Calculated properties

crystal; space group; system; experiment; method; result
tetragonal Cd2SiS4; I-42m, No. 121; +3% axial strain along [100] at fixed cross-section; -; r2SCANh; theoretical minimum vertical band gap 3.516 eV
rhombohedral K3Ag3As2; R-3m, No. 166; -; -; DFT (PBEsol); ΔEf -0.3 eV per atom
rhombohedral ordered Rb0.8K0.2H; R-3m, No. 166; (0001) in-plane biaxial strain of -1%; -; BEEF-vdW; theoretical bandgap 3.2 eV
cubic KCaIrH6; F-43m, No. 216; -; -; HSE06 hybrid DFT; cell volume per atom 12 Å^3/atom
hexagonal HfNiP; P-6m2, No. 187; -; -; WC; "DOS near EF (about ±0.2 eV) 0.548 states/eV per atom; avg. Fermi velocity vF 4.280 10⁵ m/s"
La2Al3Ge; Pmm2; -; -; SevenNet-0 (machine-learned potential); cell volume per atom 24 Å^3/atom
Sn2PbSi5; Cmm2; -; -; MS0; DOS near EF (about ±0.2 eV) 0.021 states/eV per atom
orthorhombic boron monoselenide; Fmm2, No. 42; -; -; r2SCAN+rVV10; theoretical bandgap 2.1 eV
kesterite-type copper zinc germanium sulfide; -; -; "a = 5.342, c = 10.51 Å (X-ray diffraction); Cu2ZnGeS4 (wurtz-stannite, Pmn21): density = 4.346 g/cm³ (300 K, X-ray)"; HSE06 hybrid DFT; "lattice parameter a 5.355 angstrom; c lattice constant 10.56 angstrom; ρ_calc 4.314 g/cm^3; average nearest-neighbor distance ⟨dNN⟩ 2.275 angstrom; shortest S–X distance (X in the first shell) 2.241 angstrom; largest S–ligand distance in the first coordination shell 2.342 angstrom"
trigonal Zr3S2Se4; P-3m1, No. 164; (0001) in-plane biaxial strain of +1%; -; rVV10; min. optical phonon freq. at Γ (imag. as negative) 21.34 cm-1
YZr2Ni2; I4/mmm; on the lattice of YTa2Ni2; -; optB86b-vdW; DOS near EF (about ±0.2 eV) 1.232 states/eV per atom
GaAl3BAs5; R3m; -2.25% biaxial strain in the (0001) plane; -; HSE06 hybrid DFT; "lattice parameter a 3.811 angstrom; c lattice constant 48.58 angstrom; ρ_calc 4.371 g/cm^3; average nearest-neighbor distance ⟨dNN⟩ 2.313 angstrom; shortest Ga–X distance (X in the first shell) 2.382 angstrom; largest Ga–ligand distance in the first coordination shell 2.435 angstrom"